DFT results

La4O4TeS (Cmmm) was studied in r2SCAN, where its longest distance from La to its first shell of neighbours equals 2.373 Å.
LiZrPtGa (F-43m) was studied in r2SCAN, where its static permittivity equals 24.
Y2ScZn (P4mm) was studied in PBEsol, where its elastic Debye temperature equals 282.5 K.
Al1 O4 Sb1 (Cmcm) was studied in HSE06, where its calculated band gap equals 3.2 eV.
Fe1 Na1 S2 (C2/m) was studied in HSE06 (remark: not the ground state; doubtful: it relaxed to a cell whose proportions differ from the given one's by over 8%), where its calculated band gap equals 0.9 eV.
Within WC, Hg1 P2 (P6<sub>3</sub>/mmc) is found to have a density of states within about 0.2 eV of the Fermi level of 0.140 states/eV per atom.
Cd1 P4 (P2<sub>1</sub>/c) was studied in PBEsol, where its volume equals 20 Å³ per atom. In the lab, Cd1 P4 (P21/c) shows a volume of 20.67 Å³/atom (diffraction).
Ba5 O2 Se4 Sr1 (C2/m) was studied in SevenNet-l3i5 (machine-learned potential), where its bulk modulus equals 35 GPa.